Calculated properties

Crystal & Symmetry & System & Theory & Remark & Result & expt. \\
\hline
Pd2Ni2SiGe3 & Pm & -2% biaxial strain in the (001) plane & DFT-PBE & - & longest distance from Ni to its first shell of neighbours 2.970 Å; strain normal to the (001) plane 2.461 % & - \\
tetragonal GaNbO$_4$ & #115 & - & DFT-PBEsol & doubtful: the cell is unstable against strain in DFT & elastic constant C11 379.8 GPa; elastic constant C12 239.4 GPa; elastic constant C13 80.63 GPa; elastic constant C33 254.4 GPa; elastic constant C44 -82.49 GPa & - \\
Au8O3S & P-42m & -1.6% biaxial strain in the (001) plane & PW91 & - & electron effective mass 0.60 m_e & - \\
monoclinic Sn$_5$MgO$_6$ & #6 & - & PBE+D3(BJ) & - & calculated smallest direct gap 1.871 eV & - \\
h-BN-type MgO & - & - & DFT-r2SCAN & doubtful: it includes the strain energy of another functional's geometry & formation energy -3.0 eV/atom & MgO (Fm-3m): formation enthalpy = -600 kJ/mol, or -3.11 eV/atom (powder, tabulated experimental enthalpy) \\
orthorhombic HfMoSi & #46 & - & DFT-PBEsol & - & volume 16 Å³/atom & - \\
Sn4STe3 & Pm & - & DFT-PBE & doubtful: it includes the strain energy of another functional's geometry & formation energy -0.3 eV/atom & - \\
tetragonal Rb$_2$CaH$_4$ & #139 & -3% biaxial strain in the (110) plane & rVV10 & without LO-TO splitting & highest zone-center phonon 1225 cm-1 & - \\
brookite (TiO$_2$) & - & -1.5% uniaxial strain along [010] & DFT-PBE & - & longest distance from O to its first shell of neighbours 2.088 Å; mean transverse strain 0.530 % & - \\
rutile SnO2 & P42/mnm & - & DFT-HSE06 & - & calculated smallest direct gap 2.727 eV & band gap = 3.5 eV (approximate) \\
trigonal Cu$_2$InAlO$_4$ & #164 & +3.6% uniaxial strain along [1-100] & DFT-PBE & - & energy relative to the unstrained cell 6.176 meV/atom; uniaxial stress, positive in tension 4.362 GPa & - \\
monoclinic ZrPt$_3$Si$_3$Ge & #6 & -2% biaxial strain in the (001) plane & PET-OMAD-S (machine-learned potential) & - & energy relative to the unstrained cell 9.855 meV/atom; mean in-plane stress, positive in tension -5.025 GPa & - \\
orthorhombic CaZrPb$_2$Si$_2$ & #44 & - & PET-OMat-S (machine-learned potential) & - & formation energy -0.1 eV/atom & - \\
orthorhombic RuTa$_2$NbO$_8$ & #65 & - & DFT-PBE & - & density of states within about 0.4 eV of the Fermi level 0.284 states/eV per atom & - \\
trigonal Cu$_2$GaAlO$_4$ & #164 & - & B3LYP & - & calculated smallest direct gap 4.357 eV & - \\
PbPS$_3$ & - & two-dimensional (2D) nanosheet, +2% biaxial strain in its plane & DFT-HSE06 & - & ionization potential 6.7 eV & - \\
orthorhombic V$_4$CN$_3$ & #65 & on the lattice of Nb4CN3 & DFT (LDA) & - & density of states within about 0.2 eV of the Fermi level 0.937 states/eV per atom; largest spin moment on one atom 0.001 μB & - \\
hexagonal FeTe & P63/mmc & - & DFT-PBE & - & density 8.196 g/cm³; mean distance to the nearest neighbour 2.613 Å; lattice constant a 4.116 Å; lattice constant c 5.065 Å; mean distance from the Fe site to its 8 nearest neighbours 2.653 Å & a = 3.8, c = 5.65 Å (NiAs type, composition may deviate from nominal); FeTe (tetragonal, P4/nmm): density = 6.8 g/cm³ (298 K) \\
monoclinic TaNbC & #10 & - & DFT (LDA) & - & formation energy -0.6 eV/atom & - \\
trigonal W$_2$MoO$_9$ & #164 & +1.5% biaxial strain in the (0001) plane, other dimensions held & PET-MAD-S 1.6 (machine-learned potential) & - & energy relative to the unstrained cell 8.613 meV/atom; mean in-plane stress, positive in tension 6.624 GPa & - \\
hexagonal Pt$_6$GeSi$_2$ & #174 & - & PET-OMat-S (machine-learned potential) & - & shear modulus (Hill average) 39.14 GPa; Young's modulus (Hill average) 110.0 GPa; elastic constant C11 252.0 GPa; elastic constant C12 206.7 GPa; elastic constant C13 156.4 GPa; elastic constant C33 217.0 GPa & - \\
rock-salt CrN & #225 & - & AM05 & not the ground state & magnetic moment 1.1 μB/atom & - \\
monoclinic ZrTi$_2$PtSi$_4$ & #6 & - & PET-OMat-S (machine-learned potential) & without LO-TO splitting & highest zone-center phonon 428 cm-1 & - \\
Sb$_2$SeTe$_2$ & - & two-dimensional (2D) nanosheet, -3% biaxial strain in its plane & DFT (LDA) & - & energy relative to the unstrained cell 15.37 meV/atom; mean in-plane stress, positive in tension -2.907 N/m & - \\